Computed values

| Formula | Space group | System | Method | Atomic volume [Å3/atom] | observed |
|---|---|---|---|---|---|
| TiNiGePb | No. 31 | - | DFT (r2SCAN) | 18 | - |
| MoReTe4 | P-6m2 | - | rev-vdW-DF2 | 26 | - |
| TaSi3C4 | No. 156 | - | DFT (r2SCAN) | 11 | - |
| rock-salt InSb | No. 225 | - | SevenNet-0 (machine-learned potential) | 29 | InSb (F-43m): volume = 33.85 Å³/atom (diffraction) |
| L10 NiCu | No. 123 | +0.5% axial strain in the [110] direction | DFT (LDA) | 10 | - |
| Hf2ZrSiO8 | No. 119 | - | MACE-MPA-0+D3(BJ) (machine-learned potential) | 12 | - |
| SiO2 | Ima2 | - | PET-OMat-S (machine-learned potential) | 18 | SiO2 (P3221): volume = 12.54 Å³/atom (diffraction) |
| SrCo2P2 | I4/mmm | - | DFT-PBEsol | 16 | volume = 16.71 Å³/atom (diffraction) |